Calculated properties

CuHg<sub>2</sub>GaTeS<sub>3</sub> (No. 8) was studied in HSEsol, where its volume per atom equals 23.4 Å3/atom.
La<sub>4</sub>PAsSb<sub>2</sub> (No. 10) (+1% axial strain in the [001] direction) was studied in HISS+SOC, where its volume per atom equals 31.8 Å3/atom.
Within DFT-PBEsol, LaSc4 (I4/mmm) (+2.4% uniaxial strain along [001], other dimensions held) is found to have a mean distance to the closest neighbouring atom of 3.259 Å, a distance from scandium to the closest atom in its first coordination shell of 3.248 Å and a first-shell Sc bond distance (max.) of 3.517 Å.
scheelite YNbO<sub>4</sub> was studied in PET-OMat-S (machine-learned potential), where its volume per atom equals 12.8 Å3/atom. Experiment gives YNbO4 (C2/c) a volume of 12.36 Å³/atom (diffraction).
α-nitrogen (N) was studied in HSE06+D3 (remark: doubtful: the result may have an error that comes from the set-up or the analysis), where its lowest zone-centre optic mode frequency (negative when imaginary) equals -34.49 cm-1.
Within DFT-HSE06, V2Ru (P-3m1) (remark: without LO-TO splitting) is found to have a highest-frequency Γ mode without LO–TO splitting of 305 cm-1.
Within CHGNet 0.3.0 (machine-learned potential), Pt<sub>4</sub>AlGa<sub>3</sub>Ge<sub>4</sub> (No. 215) is found to have a lowest zone-centre optic mode frequency (negative when imaginary) of -39.19 cm-1.
Within DFT-r2SCAN, LaRu<sub>2</sub>Si<sub>2</sub>N (No. 139) (-1.5% axial strain in the [110] direction) is found to have a strain averaged over the two transverse directions of 0.451 %.
Fe2CoNiPd4P4 (I-42m) (+6.75% shear strain between [100] and [001]) was studied in DFT-r2SCAN, where its calculated electronic band gap equals 0.00 eV.
RbCdClBr2 (P21/m) was studied in DFT-PBEsol, where its B<sub>0</sub> equals 17 GPa.
Within DFT (LDA), ScIrCu (No. 63) is found to have a volume per atom of 15.2 Å3/atom.
HfTiCN (No. 10) was studied in DFT-HSE06, where its volume per atom equals 10.8 Å3/atom.